| Formula | Symmetry | Case | Functional | Computed E_gap [eV] | measured |
|---|---|---|---|---|---|
| C2F3N | Cmc21, No. 36 | under an applied pressure of 3 GPa | HSE06+D3 | 8.71 | - |
| TaO2 | P21/c | - | HSE06 | 0.94 | TaO2 (P42/mnm): band gap = 0.3 eV (film, spectroscopic ellipsometry) |
| Mg2CdSn3O6 | Cm | - | r²SCAN | 1.94 | - |
| CdMgSi2As4 | I-4, No. 82 | - | PBEsol+D3(BJ) | 1.11 | - |
| SnFe5 | P4/mmm, No. 123 | - | r²SCAN | 0.00 | - |
| C10H6O6 | C2/c, No. 15 | under an applied pressure of 6 GPa | LDA | 1.98 | - |
| AlIn2P2As | P3m1, No. 156 | +1.6% (0001) biaxial strain, out-of-plane dimension fixed | r2SCANh | 1.44 | - |
| Ga2AlIn3P3Sb3 | P31m, No. 157 | - | LDA | 0.00 | - |
| Zn3Hg2MgTe6 | Pmm2, No. 25 | under an applied pressure of 1 GPa | HLE17 | 1.12 | - |
| ZrS | P4/nmm | -1.5% biaxial strain in the (110) plane | HSE06 | 0.00 | unstrained ZrS (NaCl type, Fm-3m): band gap = 0 eV (a metal, no gap) |
| MoW2SiC4 | P3m1, No. 156 | ordered P3m1 structure with 40% unlike-atom pairs | PBEsol+DMFT | 0.00 | - |
| Chevrel-phase Mo3Te4 | - | uniaxial [0001] strain of +2%, laterally clamped | rev-vdW-DF2 | 0.00 | unstrained Mo3Te4 (hR15, R-3): band gap = 0 eV (a metal, no gap) |